Calculations on tetragonal Ag₂TaTi (P4/mmm) with DFT (PBE) yield a Drude plasma energy ħω_p along the c axis of 4.072 eV, a direction-averaged ρλ of 7.940 10⁻¹⁶ Ω m², a resistivity–mean free path product in the basal plane of 6.301 10⁻¹⁶ Ω m² and a ρ × λ parallel to the c axis of 16.55 10⁻¹⁶ Ω m².

With DFT-LDA, we obtain for cubic argentic fluoride (Fm-3m) a mean density of states in a window of roughly ±0.2 eV centred on E_F of 2.012 states/eV per atom and a mean magnitude of the group velocity on the Fermi surface of 1.067 10⁵ m/s.

With DFT (PBEsol), we obtain for orthorhombic TiSeS (Imma) a volume per atom of 19.8 Å³/atom.

Calculations on zinc blende hafnium(IV) carbide with GW (G0W0@PBE) (remark: doubtful: the step to a band edge, which was taken from another method's bands, may not hold here) yield a computed band gap of 0.60 eV.

With PET-MAD-S 1.6 (machine-learned potential), we obtain for B19′ TiNi a volume per atom of 13.6 Å³/atom. When it is measured, the volume is 13.68 Å³/atom (diffraction).

With MACE-MPA-0 (machine-learned potential), we obtain for rhombohedral CrHfC₂ (R-3m) a bulk modulus B_0 of 268 GPa.

Calculations on monoclinic VTa₃O₈ (P2/m) (-2% isotropic strain within the (001) plane) with r2SCAN meta-GGA (remark: doubtful) yield an E_strain of 6.608 meV atom⁻¹.

Calculations on rhombohedral copper iron diselenide (R-3m) (R-3m starting geometry) with PET-OMat-S (machine-learned potential) yield a min. optical phonon freq. at Γ (imag. as negative) of 70.46 1/cm.

With DFT (PBEsol), we obtain for tetragonal Zn₃Ba₂As₂O₂ (I4/mmm) a formation energy per atom of -1.32 eV/atom.

Calculations on tetragonal Li₄BN₂Cl (P4/mmm) with DFT (PBE) yield a volume per atom of 18.9 Å³/atom.

With DFT (PBE), we obtain for orthorhombic SnCu₂Au (Amm2) a computed band gap of 0.00 eV.

With DFT (PBEsol), we obtain for wurtzite cadmium monoxide (P6₃mc) (-1% isotropic strain within the (0001) plane) a min. optical phonon freq. at Γ (imag. as negative) of 51.01 1/cm.

Calculations on magnesium monoxide with rev-vdW-DF2 yield a conduction-band effective mass of 0.35 m_0.

With HSE06@PBE, we obtain for ZnInGaTe4 (C2) (+3% biaxial strain in the (001) plane) a computed E_g^dir of 1.325 eV.

With DFT (PBEsol), we obtain for trigonal VTaN₂ (P3m1) (uniaxial [0001] strain of -3%) a volume per atom of 11.0 Å³/atom.

Calculations on monoclinic Cd₂SSe (Pm) (uniaxial [100] strain of -1.5%) with DFT (PBE) yield a conduction-band effective mass of 0.09 m_0.

Calculations on NaNO2 (Imm2) with DFT (PBEsol) yield a min. optical phonon freq. at Γ (imag. as negative) of 129.9 1/cm.

With DFT (PBE), we obtain for D022-Ga₃Ti (using the TiAl₃ cell parameters) a mean density of states in a window of roughly ±0.2 eV centred on E_F of 0.405 states/eV per atom and a mean magnitude of the group velocity on the Fermi surface of 4.999 10⁵ m/s.

With GW (G0W0@PBE), we obtain for cubic tripotassium antimonide a computed band gap of 1.58 eV. In the lab, K3Sb (Fm-3m) shows a band gap of 1.4 eV (cubic, p-type).

Calculations on cubic Sc₃GaN₄ (P-43m) with DFT (PBE) yield a min. optical phonon freq. at Γ (imag. as negative) of 197.1 1/cm.

Calculations on trigonal NbTaC (P-3m1) (-0.75% isotropic strain within the (11-20) plane) with DFT-LDA yield a volume per atom of 13.3 Å³/atom.

Calculations on orthorhombic Ti₃SrBa₂O₉ (Amm2) (-0.8% isotropic strain within the (001) plane) with DFT (PBEsol) yield a volume per atom of 12.2 Å³/atom.

With DFT (PBEsol), we obtain for ZrAs (Fm-3m) (+1.5% biaxial strain in the (001) plane, other dimensions held) a mean density of states in a window of roughly ±0.2 eV centred on E_F of 0.516 states/eV per atom, a mean magnitude of the group velocity on the Fermi surface of 7.139 10⁵ m/s and an average of the two in-plane principal stresses (tension taken as positive) of 4.750 GPa.

With SevenNet-l3i5 (machine-learned potential), we obtain for orthorhombic SnCdCu₂Te₂S₂ (Fmm2) (+3% isotropic strain within the (001) plane) a volume per atom of 26.4 Å³/atom.